Simulation summary

W2C in P-31m, S substituting for C (site 1 of 2), 1 in 9 / vdW-DF-C09 (remark: doubtful: it includes the strain energy of another functional's geometry) / substitution energy E_sub 2.0 eV
Li2O in Fm-3m / LDA / average high-frequency dielectric constant 2.929 / directionally averaged long-wavelength refractive index 1.711 / optical anisotropy Δn (ne − no) 0.000 [experimental value: electronic permittivity 2.68 (infrared reflectivity), refractive index 1.644 (at 589 nm, handbook value)]
IrCoSi2, (001) film, about 9 Å thick / PBE / a-axis length 4.599 angstrom / lattice parameter b 4.633 angstrom / nearest-neighbor distance averaged over all atoms 2.358 angstrom / distance between the outermost atomic planes 7.560 angstrom
ZnSnN2 in P3m1, (11-20) surface plane, 5.1 Å thick / PBEsol / E_vac − E_CBM 5.1 eV
ordered Sn0.25Ge0.75 in Fmm2, As dopant on a Sn site, 1 in every 8 substituted / r²SCAN / a-axis length 4.155 angstrom / lattice parameter b 10.02 angstrom / length of lattice vector c 10.39 angstrom / mean dopant–neighbour distance over the 4 closest atoms 2.547 angstrom / change in cell volume per atom -0.783 %
ordered W0.5Mo0.5 in P4/mmm, (110) surface plane, 6.7 Å thick / PBE / nearest-neighbor distance averaged over all atoms 2.680 angstrom / film thickness t from the outermost nuclear positions 4.371 angstrom / min. internuclear distance 2.662 angstrom
AuAg in R-3m, (10-11) surface plane, 7.5 Å thick / PBE / workfunction 4.8 eV
RbKAl2F8 in Cmmm / PET-MAD-S 1.6 (machine-learned potential) / ΔHf -3.7 eV/atom